Simulation summary

Q: What does DFT (LDA) give for Mo4MnFeB4 [P4/m]?
A: The computed band gap is 0.00 eV.

Task: estimate the hybrid DFT (HSE06) result for t-zirconium oxide.
Answer: computed band gap 5.71 eV
In the lab, it shows a band gap of 5.8 eV (tetragonal).

Task: estimate the hybrid DFT (HSE06) result for GaInP2 [P3m1].
Answer: computed band gap 1.30 eV
Experiment gives GaInP2 (alloy, F-43m) a band gap of 1.9 eV (295 K).

Task: estimate the DFT (LDA) result for ZnCd2Te3 [Imm2].
Answer: computed band gap 0.83 eV

Task: estimate the DFT-PBEsol result for NbHf5N6 [C2/m] (under uniaxial strain of -1% in the [100] direction).
Answer: computed band gap 0.00 eV

Task: estimate the PBEsol+D3 result for a sheet of In2SeS (uniaxial strain of +2% in the sheet plane, transverse to the shortest primitive vector).
Answer: computed band gap 1.70 eV

Q: What does DFT-PBEsol give for Cu5Sn2Te7 [C2] (under uniaxial strain of -1% in the [001] direction)?
A: The computed band gap is 0.00 eV.

Task: estimate the DFT-PBEsol result for ZrSi3O8 [P3] (external pressure of 1.5 GPa).
Answer: computed band gap 5.26 eV